Ni8PtMn3 [P4/mmm, tetragonal], +2.4% equibiaxial strain in (001) by DFT (PBE) -> lattice parameter along the a axis 3.717 Å, c 10.47 Å, volumetric mass density 9.519 g/cc, mean distance to the closest neighbouring atom 2.533 Å, shortest Ni nearest-neighbour distance 2.515 Å, longest Ni bond length in the first coordination shell 2.628 Å
AuCuBrI [Pmm2, orthorhombic], under 3 GPa by DFT (PBEsol) -> lattice parameter along the a axis 4.114 Å, unit-cell edge length b 4.164 Å, c 5.988 Å, volumetric mass density 7.566 g/cc, mean distance to the closest neighbouring atom 2.494 Å, shortest Cu nearest-neighbour distance 2.411 Å
Mo3NaSe3 [P63/m, hexagonal], -1% equibiaxial strain in (11-20) by DFT (PBE) -> lattice parameter along the a axis 8.785 Å, c 4.465 Å, volumetric mass density 6.036 g/cc, mean distance to the closest neighbouring atom 2.726 Å, shortest Na nearest-neighbour distance 3.251 Å, longest Na bond length in the first coordination shell 3.680 Å; vs experimental value: unstrained Mo3NaSe3 (Tl2Mo6Se6 type, P63/m): a = 8.655, c = 4.485 Å (single crystal, X-ray diffraction)
CdSnS2 [P4mm, tetragonal], under 1 GPa by rev-vdW-DF2 -> lattice parameter along the a axis 4.998 Å, c 3.738 Å, volumetric mass density 5.250 g/cc, mean distance to the closest neighbouring atom 2.642 Å, shortest Cd nearest-neighbour distance 2.587 Å, longest Cd bond length in the first coordination shell 2.587 Å
PtZrTiS6, sheet by DFT (PBE) -> lattice parameter along the a axis 6.044 Å, mean distance to the closest neighbouring atom 2.447 Å, separation of the outermost nuclei along the surface normal 2.882 Å
Co2Ho2TmGe7 [Amm2, orthorhombic] by DFT (PBE) -> lattice parameter along the a axis 4.174 Å, unit-cell edge length b 4.169 Å, c 25.14 Å
cubic BaZrO3 [Pm-3m], -0.8% uniaxial strain along [111] by DFT-LDA -> lattice parameter along the a axis 4.156 Å, volumetric mass density 6.396 g/cc, mean distance to the closest neighbouring atom 2.248 Å, shortest Zr nearest-neighbour distance 2.078 Å, longest Zr bond length in the first coordination shell 2.078 Å, average Poisson strain 0.234 %; vs experimental value: unstrained BaZrO3 (Pm-3m): a = 4.19 Å; unstrained BaZrO3 (cubic, Pm-3m): density 6.26 g/cm³ (theoretical density)
LuSbAs [C2, monoclinic], -1.5% strain applied along the [010] axis by DFT (PBEsol) -> lattice parameter along the a axis 5.788 Å, unit-cell edge length b 5.552 Å, c 17.06 Å, volumetric mass density 9.004 g/cc, mean distance to the closest neighbouring atom 2.766 Å, shortest As nearest-neighbour distance 2.647 Å
tetragonal barium titanate, -2% strain applied along the [001] axis by DFT (PBE) -> lattice parameter along the a axis 4.014 Å, c 4.143 Å, volumetric mass density 5.802 g/cc, mean distance to the closest neighbouring atom 2.100 Å, shortest O nearest-neighbour distance 1.827 Å, longest O bond length in the first coordination shell 2.014 Å; vs experimental value: unstrained BaTiO3 (P4mm): density 6.04 g/cm³; unstrained BaTiO3 (tetragonal perovskite, P4mm): a = 3.992, c = 4.038 Å (300 K, high-resolution XRD)
SnZnCu2O4 [P-3m1, trigonal] by DFT (PBEsol) -> lattice parameter along the a axis 3.233 Å, c 11.48 Å, volumetric mass density 5.995 g/cc, mean distance to the closest neighbouring atom 1.894 Å, shortest Zn nearest-neighbour distance 2.107 Å, longest Zn bond length in the first coordination shell 2.107 Å
Zr2Cd2P3Cl3 [C2/m, monoclinic], +2% strain applied along the [001] axis by PBE+D3(BJ) -> lattice parameter along the a axis 17.59 Å, unit-cell edge length b 3.730 Å, c 6.898 Å, volumetric mass density 4.474 g/cc, mean distance to the closest neighbouring atom 2.582 Å, shortest P nearest-neighbour distance 2.487 Å
SnZnO2 [P4mm] by r²SCAN+D3(BJ) -> lattice parameter along the a axis 3.869 Å, c 12.43 Å, volumetric mass density 5.782 g/cc, mean distance to the closest neighbouring atom 2.086 Å, shortest Sn nearest-neighbour distance 2.216 Å, longest Sn bond length in the first coordination shell 2.251 Å
WZ aluminum arsenide, -0.75% strain applied along the [1-100] axis by DFT-LDA -> lattice parameter along the a axis 3.962 Å, c 6.555 Å, volumetric mass density 3.778 g/cc, mean distance to the closest neighbouring atom 2.435 Å, shortest Al nearest-neighbour distance 2.435 Å, longest Al bond length in the first coordination shell 2.451 Å; vs experimental value: unstrained AlAs (zincblende, F-43m): density 3.76 g/cm³ (calculated from lattice parameter)
B20 chromium monosilicide by DFT (PBEsol) -> lattice parameter along the a axis 4.548 Å, volumetric mass density 5.656 g/cc, mean distance to the closest neighbouring atom 2.286 Å, shortest Si nearest-neighbour distance 2.286 Å, longest Si bond length in the first coordination shell 2.807 Å; vs experimental value: a = 4.622 Å (B20), density 5.38 g/cm³ (B20)
Al5Ga5C6As2 [P3m1, trigonal] by DFT (PBEsol) -> lattice parameter along the a axis 3.488 Å, c 24.16 Å, volumetric mass density 4.601 g/cc, mean distance to the closest neighbouring atom 2.076 Å, shortest Ga nearest-neighbour distance 1.986 Å, longest Ga bond length in the first coordination shell 2.401 Å
GeSb2Se4, two-dimensional crystal by rev-vdW-DF2 -> lattice parameter along the a axis 3.991 Å, mean distance to the closest neighbouring atom 2.785 Å, separation of the outermost nuclei along the surface normal 10.53 Å
ZrTiSi2 [Pmn21], -1.2% biaxial strain in the (001) plane by DFT (PBE) -> lattice parameter along the a axis 3.684 Å, unit-cell edge length b 6.689 Å, c 5.215 Å, volumetric mass density 5.047 g/cc, mean distance to the closest neighbouring atom 2.531 Å, shortest Si nearest-neighbour distance 2.428 Å
Cr5La3SiO14 [P3, trigonal] by PBE+U -> lattice parameter along the a axis 8.115 Å, c 5.351 Å
In4PAsSb2 [R3m, rhombohedral] by DFT (PBEsol) -> lattice parameter along the a axis 4.424 Å, c 43.39 Å, volumetric mass density 5.479 g/cc, mean distance to the closest neighbouring atom 2.671 Å, shortest P nearest-neighbour distance 2.544 Å, longest P bond length in the first coordination shell 2.647 Å
TaNBr [P-3m1] by PBE+D3(BJ) -> lattice parameter along the a axis 3.207 Å, c 23.36 Å, volumetric mass density 8.774 g/cc, mean distance to the closest neighbouring atom 2.333 Å, shortest Br nearest-neighbour distance 2.672 Å, longest Br bond length in the first coordination shell 3.207 Å
Mn2Ca3SrO8 [P4mm, tetragonal] by PBE+U -> lattice parameter along the a axis 3.765 Å, c 12.09 Å
Zn2SnMgO4 [P-42m, tetragonal] by DFT (PBE) -> lattice parameter along the a axis 4.858 Å, c 4.751 Å, volumetric mass density 5.003 g/cc, mean distance to the closest neighbouring atom 2.058 Å, shortest Mg nearest-neighbour distance 2.024 Å, longest Mg bond length in the first coordination shell 2.024 Å
Au3Ba2Sb3O8 [R32, rhombohedral], under 2.5 GPa by DFT (PBE) -> lattice parameter along the a axis 8.999 Å, c 11.11 Å, volumetric mass density 8.689 g/cc, mean distance to the closest neighbouring atom 2.278 Å, longest Sb bond length in the first coordination shell 2.280 Å, relative volume change -2.542 %
ScAlO3 (scandium aluminate) [C2/m, monoclinic], +1.5% equibiaxial strain in (001) by DFT-LDA -> lattice parameter along the a axis 11.02 Å, unit-cell edge length b 3.008 Å, c 6.462 Å, volumetric mass density 3.872 g/cc, mean distance to the closest neighbouring atom 1.908 Å, shortest O nearest-neighbour distance 1.797 Å; vs experimental value: unstrained ScAlO3 (perovskite, Pnma): density 4.28 g/cm³
ordered Ge0.125Si0.875 [I-42m, tetragonal], -1% equibiaxial strain in (001) by DFT (PBE) -> lattice parameter along the a axis 5.453 Å, c 11.10 Å, volumetric mass density 2.710 g/cc, mean distance to the closest neighbouring atom 2.367 Å, shortest Ge nearest-neighbour distance 2.413 Å, longest Ge bond length in the first coordination shell 2.413 Å
villiaumite (sodium fluoride) by DFT (PBE) -> lattice parameter along the a axis 4.696 Å, volumetric mass density 2.692 g/cc, mean distance to the closest neighbouring atom 2.348 Å, shortest Na nearest-neighbour distance 2.348 Å, longest Na bond length in the first coordination shell 2.348 Å; vs experimental value: a = 4.634 Å (powder, X-ray diffraction), density 2785 kg/m³, or 2.785 g/cm³ (rock salt)
SnGe3SSe3 [Pmm2, orthorhombic], under 8 GPa by DFT (PBEsol) -> lattice parameter along the a axis 3.827 Å, unit-cell edge length b 5.442 Å, c 7.675 Å, volumetric mass density 6.291 g/cc, mean distance to the closest neighbouring atom 2.666 Å, shortest Se nearest-neighbour distance 2.664 Å
MnLi4Sb2 [I4/mcm, tetragonal] by DFT (PBE) -> lattice parameter along the a axis 10.81 Å, c 4.774 Å
Bi4Sb2Te9 [C2/m, monoclinic], +3% equibiaxial strain in (001) by PBE+D3(BJ) -> lattice parameter along the a axis 23.28 Å, unit-cell edge length b 4.476 Å, c 11.02 Å, volumetric mass density 7.293 g/cc, mean distance to the closest neighbouring atom 3.091 Å, shortest Bi nearest-neighbour distance 3.086 Å
AlGaO3 [R3c, rhombohedral] by DFT (PBE) -> lattice parameter along the a axis 4.939 Å, c 13.35 Å, volumetric mass density 5.112 g/cc, mean distance to the closest neighbouring atom 1.902 Å, shortest O nearest-neighbour distance 1.894 Å, longest O bond length in the first coordination shell 2.118 Å
cristobalite-type gallium phosphate [C2221, orthorhombic] by DFT (PBE) -> lattice parameter along the a axis 7.100 Å, unit-cell edge length b 7.132 Å, c 7.040 Å, volumetric mass density 3.069 g/cc, mean distance to the closest neighbouring atom 1.598 Å, shortest Ga–X distance (X any atom) 1.842 Å; vs experimental value: a = 6.967, b = 6.967, c = 6.866 Å (diffraction, on the paper's own axes), density 3.26 g/cm³ (orthorhombic (pseudotetragonal), metastable modification, X-ray density)
ordered Si2.5Ge0.5N4 [Pm, monoclinic], +1% equibiaxial strain in (001) by DFT (PBE) -> lattice parameter along the a axis 7.794 Å, unit-cell edge length b 2.985 Å, c 7.719 Å, volumetric mass density 3.479 g/cc, mean distance to the closest neighbouring atom 1.754 Å, shortest Si nearest-neighbour distance 1.725 Å